DFT results

Calculations on Hf2N4TiZr (#10) (+2% biaxial strain in the (001) plane) with LAK yield a V/N of 12 Å³/atom.
With PBE, we obtain for calcium carbodiimide (#166) (+2.4% uniaxial strain along [11-20]) a V/N of 15 Å³/atom. Experiment gives unstrained CaCN2 (R-3m) a volume of 14.54 Å³/atom (diffraction).
Calculations on 4H-carborundum with PBE yield a V/N of 10 Å³/atom. Experimentally, SiC (51-layer polytype, R3m) has a volume of 10.34 Å³/atom (diffraction).
With r²SCAN, we obtain for BaAl2SnO6 (P4/mmm) a V/N of 11 Å³/atom.
Calculations on In2NP (#156) (+0.8% biaxial strain in the (10-10) plane) with PBEsol yield a V/N of 20 Å³/atom.
Calculations on tetragonal PbTiO3 (P4mm) (-2% biaxial strain in the (001) plane) with PET-OMat-S (machine-learned potential) yield a V/N of 14 Å³/atom. Experimentally, unstrained PbTiO3 (P4mm) has a volume of 12.63 Å³/atom (diffraction).
Calculations on ordered W0.75Mo0.25Si2 (#12) (-1.5% uniaxial strain along [100]) with PBEsol yield a V/N of 13 Å³/atom.
With MACE-MPA-0 (machine-learned potential), we obtain for Hg2ZnSTe2 (P3m1) a V/N of 31 Å³/atom.
Calculations on Al7BaCaGa (#3) (-1% biaxial strain in the (010) plane) with PBE yield a V/N of 22 Å³/atom.
Calculations on MoP3TaW (#156) (+3% uniaxial strain along [0001]) with PET-MAD-S 1.6 (machine-learned potential) yield a V/N of 15 Å³/atom.
With MEAM (force field), we obtain for Al3Pd5 (#55) (+1.5% biaxial strain in the (010) plane) a V/N of 14 Å³/atom.
With PBEsol, we obtain for O3SrW (#221) a V/N of 13 Å³/atom.
Calculations on BaSrTi2O6 (Pm) (at 6 GPa) with rigid-ion Morse (force field) (remark: doubtful) yield a V/N of 12 Å³/atom.
Calculations on Nb2O6Ti (#164) with PBEsol yield a V/N of 10 Å³/atom.
Calculations on Ge2NbO6Sc (#38) (-3% biaxial strain in the (001) plane) with PET-MAD-S 1.6 (machine-learned potential) yield a V/N of 13 Å³/atom.
Calculations on rock-salt silver monobromide with GFN1-xTB (tight binding) yield a V/N of 25 Å³/atom. Measurements on it find a volume of 24.04 Å³/atom (diffraction).
Calculations on ordered Ga0.5Al0.5P (#115) with PBEsol+D3(BJ) yield a V/N of 20 Å³/atom.
With PBE+U, we obtain for AlFeLa2O6 (#225) (at 3 GPa) (remark: doubtful) a V/N of 11 Å³/atom.
Calculations on C3Si2Zn2 (#160) with SevenNet-l3i5 (machine-learned potential) yield a V/N of 11 Å³/atom.
Calculations on NiAs-type magnesium telluride (#194) (+1% biaxial strain in the (10-10) plane) with BLYP yield a V/N of 29 Å³/atom. In experiments on unstrained MgTe (P63mc), the volume is 32.42 Å³/atom (diffraction).
With MACE-MPA-0 (machine-learned potential), we obtain for C7Ta5Zr2 (#12) (+0.8% uniaxial strain along [001]) a V/N of 12 Å³/atom.
With PBE, we obtain for AlAs6Ga4In (#8) (+3.6% biaxial strain in the (001) plane) a V/N of 26 Å³/atom.
With r²SCAN, we obtain for OTe2Y2 (#187) (-1% uniaxial strain along [0001]) a V/N of 28 Å³/atom.
Calculations on collapsed tetragonal calcium iron arsenide (-1.6% biaxial strain in the (110) plane) with PBEsol yield a V/N of 15 Å³/atom.
Calculations on Al2GaInN4 (#6) with PBE yield a V/N of 12 Å³/atom.
With PBE+U, we obtain for Al3B3Gd (#194) a V/N of 15 Å³/atom.
With rSCAN, we obtain for Al6La (#221) a V/N of 31 Å³/atom.
With PBEsol, we obtain for GeSb2Se2Te2 (#119) a V/N of 28 Å³/atom.
Calculations on As2GaIn4P3 (#160) (+2.4% biaxial strain in the (0001) plane) with GFN1-xTB (tight binding) yield a V/N of 27 Å³/atom.
With PET-MAD-S 1.6+D3(BJ) (machine-learned potential), we obtain for bismuth sulphide (#166) (-0.75% biaxial strain in the (0001) plane) a V/N of 26 Å³/atom. Measurements on unstrained Bi2S3 (Pnma) find a volume of 25.11 Å³/atom (diffraction).
Calculations on Ba2NbO6Sn (#123) with PBEsol yield a V/N of 14 Å³/atom.
With PET-MAD-S 1.6 (machine-learned potential), we obtain for CdCu2O4Sn (#12) (-1% biaxial strain in the (001) plane) a V/N of 14 Å³/atom.